Computed values

DFT (PBEsol) gives Co2PtPd5 (P4/mmm, tetragonal) a net magnetization of 0.74 μB/atom.
DFT (PBEsol) gives Ta2CrC2 (R-3m, rhombohedral) a net magnetization of 0.27 μB/atom.
RPBE gives Tl2MnGeTe4 (I-42m) (-1.2% biaxial strain in the (001) plane) a net magnetization of 0.00 μB/atom.
LDA (VWN) gives CoCu2Al2 (R3m, rhombohedral) (ε_biax = +2% in the (0001) plane) a net magnetization of 0.16 μB/atom.
RPBE gives CsCl-type FeAl (uniaxial strain ∥ [001]: -1%) a net magnetization of 0.37 μB/atom.
DFT (LDA) predicts that Sr2RhO4 (I4/mmm) has a net magnetization of 0.09 μB/atom.
PBE+U gives BiMn5Co2O12 (C2/m, monoclinic) a net magnetization of 1.20 μB/atom.
DFT (LDA) gives Ni3Pd (Fm-3m, cubic) a net magnetization of 0.47 μB/atom. Measurements on Ni0.75Pd0.25 (alloy, Fm-3m) find a saturation moment per atom of 0.59 μB.
DFT (PBEsol) predicts that Ru2MnPt3Ni2 (Cmmm) has a net magnetization of 0.32 μB/atom.
DFT (PBEsol) gives MnTe (P6_3/mmc, hexagonal) (shear strain of +4.5% between the [11-20] and [0001] directions) a net magnetization of 0.00 μB/atom.
PBE0 gives ZnFe2HfO6 (R3) a net magnetization of 0.00 μB/atom.
DFT (r2SCAN) gives Ag2Cr3TaO8 (P63mc) a net magnetization of 0.64 μB/atom.
hybrid DFT (HSE06) gives FePO4-II a net magnetization of 0.83 μB/atom.
PBE+D3(BJ) gives WVS2Se2 (P3m1, trigonal) (ε_biax = -2% in the (0001) plane) a net magnetization of 0.13 μB/atom.
DFT (PBE) gives delafossite PrCuO2 (uniaxial strain ∥ [1-100]: +2%) a net magnetization of 0.50 μB/atom.
revTPSS gives VPtSSe3 (P3m1) (+1.6% biaxial strain in the (0001) plane) a net magnetization of 0.20 μB/atom.
DFT (PBE) predicts that CoCuAl2 (P4/mmm, tetragonal) (+3% strain along the [001] axis, no transverse cell relaxation) has a net magnetization of 0.12 μB/atom.
DFT (r2SCAN) gives Fe6GaSb (P-6m2, hexagonal) (in the ferromagnetic phase) a net magnetization of 1.93 μB/atom.
LAK predicts that BaNiF4 (Cmc2_1, orthorhombic) (uniaxial strain ∥ [100]: +1.5%) has a net magnetization of 0.33 μB/atom.
WC predicts that GdInN2 (R-3m, rhombohedral) (ε_biax = +2% in the (0001) plane) has a net magnetization of 1.75 μB/atom.
hybrid DFT (HSE06) gives TiVO4 (P-421m) a net magnetization of 0.17 μB/atom.
DFT (r2SCAN) predicts that Ba4CrMo2O12 (R-3m, rhombohedral) has a net magnetization of 0.10 μB/atom.
DFT (PBEsol) gives Fe3NiB2 (Cmcm, orthorhombic) (ε_biax = -1% in the (001) plane) a net magnetization of 0.88 μB/atom.
DFT (PBEsol) predicts that TiYTa2O8 (C2, monoclinic) has a net magnetization of 0.08 μB/atom.